Calculated properties

## InAlAsSb (space group P-4m2)
DFT-PBEsol results
calculated band gap: 0.17 eV

## CsAuTe2Se (space group C2/c)
PET-OMat-S (machine-learned potential) results
bulk modulus: 11 GPa

## ZrCuGeSi (space group P4/nmm)
HSEsol results
volume: 15.6 Å³ per atom

## chalcopyrite ZnSnP2, +1.5% [110] uniaxial strain
GLLB-SC results
calculated smallest direct gap: 1.524 eV
observed: unstrained ZnSnP2 (I-42d): band gap = 1.45 eV (298 K)

## yttrium chromium fluoride (YCrF6) (space group R-3)
PBEsol+SOC results
calculated band gap: 2.05 eV

## In2Al2As3P (space group R3m)
DFT (r2SCAN) results
lowest optical phonon at the zone centre (negative if imaginary): 45.04 cm⁻¹

## Ca4PSbBr2 (space group P2/m), at the lattice parameters of Ca4PAsBr2
WC results
calculated smallest direct gap: 0.692 eV

## tungsten aluminum oxide (WAlO4) (space group C2/m), (010)-plane biaxial strain: -1%
DFT (r2SCAN) results
volume: 9.8 Å³ per atom
observed: unstrained WAlO4 (C2/m): volume = 9.78 Å³/atom (diffraction)

## MnRh2Ga intermetallic (space group Fm-3m), -0.75% [001] uniaxial strain
HSEsol results
calculated band gap: 0.00 eV

## titanium platinum silicide (Ti2PtSi2) (space group C2/m)
DFT (r2SCAN) results
density of states within about 0.4 eV of the Fermi level: 0.633 states/eV per atom
highest zone-centre vibration of the computed cell: 526.2 cm⁻¹

## epsilon-Ag3Sn (space group Pmmn), -1% biaxial strain in the (001) plane
MACE-MPA-0 (machine-learned potential) results
lowest optical phonon at the zone centre (negative if imaginary): 50.94 cm⁻¹

## C40 CrSi2 (space group P6_222), (0001)-plane biaxial strain: -2%
PET-MAD-S 1.6 (machine-learned potential) results
energy relative to the unstrained cell: 11.37 meV/atom
mean in-plane stress, positive in tension: -8.322 GPa